First-principles data

lanthanum indium germanide La₃In₄Ge₂ in C2/m, -1.5% biaxial strain parallel to (001)
functional: r2SCAN meta-GGA
cell volume per atom: 27 Å3/atom

CrSCl in P3m1, external pressure of 4 GPa
functional: rev-vdW-DF2
cell volume per atom: 18 Å3/atom

ZnGeSe₃ in R3̄
functional: HSE06 hybrid DFT
cell volume per atom: 24 Å3/atom

LaCuGa3 in I4mm, -1% uniaxial strain along [110]
functional: r2SCAN meta-GGA
cell volume per atom: 19 Å3/atom
measured: unstrained LaCuGa3 (I4mm): volume 19.17 Å³/atom (293 K, diffraction)

cadmium zinc tin oxide CdZnSnO₄ in Pmma
functional: MACE-MPA-0 (machine-learned potential)
cell volume per atom: 13 Å3/atom

cubic perovskite BaMoO₃ in Pm3̄m
functional: WC
cell volume per atom: 13 Å3/atom

SnHfSSe₃ in Pm
functional: BEEF-vdW
cell volume per atom: 29 Å3/atom

ordered In₂Se₀.₅S₀.₅ in P3̄m1
functional: optPBE-vdW
cell volume per atom: 28 Å3/atom

Nb₃Fe₂Ni intermetallic in I4/mmm
functional: DFT (PBEsol)
cell volume per atom: 14 Å3/atom

C2H9N11O8 in C2/c, at 0.5 GPa
functional: r2SCAN+D3(BJ)
cell volume per atom: 9 Å3/atom
measured: C2H9N11O8 (C2/c) at ambient pressure: volume 9.46 Å³/atom (298 K, diffraction)

FeV2TeO5 in Cm
functional: rVV10
cell volume per atom: 12 Å3/atom

Ca4Ni4Al in C2/m
functional: DFT (PBEsol)
cell volume per atom: 20 Å3/atom

lead sulfide PbS₃ in P2₁/m, external pressure of 1.5 GPa
functional: rev-vdW-DF2
cell volume per atom: 24 Å3/atom

Ruddlesden-Popper Ba₄Zr₃S₁₀ in I4/mmm, +1.5% axial strain in the [110] direction
functional: CHGNet 0.3.0 (machine-learned potential)
cell volume per atom: 27 Å3/atom

cubic SrNbO₃, -0.8% biaxial strain parallel to (111)
functional: r2SCAN meta-GGA
cell volume per atom: 13 Å3/atom
measured: unstrained SrNbO3 (Pnma): volume 13.07 Å³/atom (diffraction)

PdGe2 in C2/m
functional: r2SCAN meta-GGA
cell volume per atom: 18 Å3/atom

Zr4CoNi in I422
functional: PET-OMat-S (machine-learned potential)
cell volume per atom: 18 Å3/atom

NiPd₇Al₈ intermetallic in Cm
functional: SG4
cell volume per atom: 15 Å3/atom

URhIn intermetallic in P6̄2m, +0.5% biaxial strain parallel to (0001)
functional: DFT (PBEsol)
cell volume per atom: 20 Å3/atom

FePd₈Cu₂ intermetallic in C2/m
functional: MACE-MPA-0 (machine-learned potential)
cell volume per atom: 15 Å3/atom

C₂I₄O₂Pt₂ in C2/c, -2.25% biaxial strain parallel to (001)
functional: r2SCAN+D3(BJ)
cell volume per atom: 28 Å3/atom

Mn2NiZnC in P4/mmm, spins parallel
functional: DFT-LDA
cell volume per atom: 10 Å3/atom

thallium cobalt fluoride TlCoF₆ in R3̄
functional: DFT (PBEsol)
cell volume per atom: 14 Å3/atom

In₅SnAsP₂Te in P1
functional: MACE-MPA-0 (machine-learned potential)
cell volume per atom: 31 Å3/atom